{"formula": "CaTiSiO5", "sg": "C2/c", "xc": "vdW-DF2, Reuss's bound, as under hydrostatic pressure", "bulk modulus [GPa]": 117, "experiment": "bulk modulus 131.4 GPa (titanite A2/a, isothermal, high-pressure A2/a phase, fit to data above 3.6 GPa, K' fixed at 4, high-pressure X-ray diffraction)"}
{"formula": "MnNi", "sg": "P4/mmm", "xc": "optB86b-vdW", "volume [Å³/atom]": 11.4, "experiment": "volume 11.89 Å³/atom (diffraction)"}